Computed values

Task: estimate the SCAN result for the BeCd<sub>2</sub>SSe<sub>2</sub>(010) surface (Imm2, no. 44) (d<sub>slab</sub> = 6.1 Å).
Answer: calculated band gap 1.68 eV

Task: estimate the GGA-PBEsol result for the delta′-dititanium nitride(001) surface (d<sub>slab</sub> = 8.8 Å).
Answer: surface energy 2.14 J/m2

Q: What does GGA-PBEsol give for the ordered Cd<sub>0.5</sub>Hg<sub>0.5</sub>Te(11-20) surface (P3m1, no. 156) (d<sub>slab</sub> = 4.6 Å)?
A: The mean distance to the nearest neighbour is 2.726 Å, the distance between the film's outermost nuclei is 2.796 Å and the shortest distance between two atoms is 2.725 Å.

Task: estimate the GGA-PBE result for the ordered Hf<sub>0.5</sub>Ti<sub>0.5</sub>O<sub>2</sub>(001) surface (P2/c, no. 13) (d<sub>slab</sub> = 5.1 Å).
Answer: mean distance to the nearest neighbour 1.922 Å, distance between the film's outermost nuclei 3.585 Å and shortest distance between two atoms 1.814 Å

Q: What does GGA-PBEsol give for the CoMn(110) surface (Pm-3m, no. 221) (d<sub>slab</sub> = 9.9 Å)?
A: The density of states within about 0.2 eV of the Fermi level is 1.164 states/eV per atom, the spin polarisation near the Fermi level is 39.91 % and the largest spin moment on one atom is 3.218 μB.

Task: estimate the GGA-PBEsol result for a neutral Cr vacancy in TiCrC2 (R-3m) (28-atom cell, from the pure elements).
Answer: defect formation energy 4.97 eV

Q: What does SevenNet-l3i5 (machine-learned potential) give for the (110) surface of rock-salt SnSe (Fm-3m) (10.5 Å film)?
A: The surface energy is 0.32 J/m2.

Q: What does GGA-PBEsol give for the B2 NiMn(110) surface (d<sub>slab</sub> = 10.1 Å)?
A: The surface energy is 2.05 J/m2.

Q: What does r2SCAN+D3(BJ) give for HfPtS<sub>2</sub>Se<sub>2</sub> (Pm, no. 6)?
A: The energy of formation is -1.02 eV/atom.

Q: What does rVV10 give for Ni substituting for Zn (site 1 of 2) in MgZn3O4 (I-42m) (1 in 12)?
A: The net spin moment of the cell is 2.074 μB and the largest spin moment on one atom is 1.539 μB.

Task: estimate the GGA-PBEsol result for Ga incorporated on the Sn sublattice (next to 1 Si and 3 Sn) in ordered Sn<sub>0.5</sub>Ge<sub>0.25</sub>Si<sub>0.25</sub> (R3m, no. 160) (1-in-14 replacement) (remark: doubtful: it includes the strain energy of another functional's geometry).
Answer: substitution energy -0.33 eV

Task: estimate the GGA-PBE result for ordered Ni<sub>2</sub>Zn<sub>0.5</sub>Cd<sub>0.5</sub>O<sub>4</sub> (I-4, no. 82).
Answer: density of states within about 0.4 eV of the Fermi level 0.303 states/eV per atom, spin polarisation near the Fermi level 85.86 % and largest spin moment on one atom 0.771 μB

Q: What does DFT-LDA give for neutral antisite Na on the Se sublattice in sodium selenate (Fddd, no. 70) (28-atom supercell)?
A: The net spin moment of the cell is 5 μB and the largest spin moment on one atom is 0.921 μB.

Q: What does MACE-MPA-0 (machine-learned potential) give for Sn3CSi20 (P3m1)?
A: The bulk modulus is 74 GPa.

Task: estimate the GGA-PBE result for Cl incorporated on the O sublattice (next to 2 Fe and 1 Nb) in iron orthoniobate (Cmmm, no. 65) (+2% (001) epitaxial strain ({001} in tetragonal indexing), dopant fraction 1/16) (remark: not the ground state; doubtful).
Answer: density of states within about 0.4 eV of the Fermi level 0.337 states/eV per atom and spin polarisation near the Fermi level -53.93 %

Q: What does GGA-PBEsol give for Fe substituting for Mn in MnRh2O4 (I41/amd) (1 in 4)?
A: The net spin moment of the cell is 1.002 μB and the largest spin moment on one atom is 4.159 μB.

Q: What does WC give for Ga6PN5 (P31m)?
A: The hole mass (harmonic mean over directions) is 0.355 m_e.

Task: estimate the r2SCAN+D3(BJ) result for Sr incorporated on the Ba sublattice in cubic barium tin oxide (Pm-3m, no. 221) (1-in-7 replacement) (remark: doubtful: it includes the strain energy of another functional's geometry).
Answer: substitution energy -0.02 eV

Task: estimate the GFN1-xTB (tight binding) result for a neutral Ge vacancy (site 4 of 5) in Ge5Si3 (P1) (32-atom cell).
Answer: calculated gap between filled and empty levels 0.000 eV

Task: estimate the BLYP result for Nowotny–Juza lithium zinc phosphide.
Answer: volume 16.7 Å³/atom
Measurements on LiZnP (F-43m) find a volume of 16.08 Å³/atom (diffraction).

Q: What does GGA-PBE give for ordered Sc<sub>0.6</sub>In<sub>0.4</sub>N (C2/m, no. 12) (remark: doubtful)?
A: The hole mass (harmonic mean over directions) is 0.784 m_e.

Task: estimate the GGA-PBEsol result for PtNiSi<sub>2</sub> (P4mm, no. 99).
Answer: lattice constant a 3.266 Å and lattice constant c 4.847 Å

Q: What does r²SCAN give for Al4B2O (Cm)?
A: The volume is 15.1 Å³/atom.

Q: What does PET-OMat-S (machine-learned potential) give for the ordered Sc<sub>0.5</sub>In<sub>0.5</sub>N(001) surface (I4<sub>1</sub>/amd, no. 141) (d<sub>slab</sub> = 4.5 Å)?
A: The surface energy is 0.89 J/m2.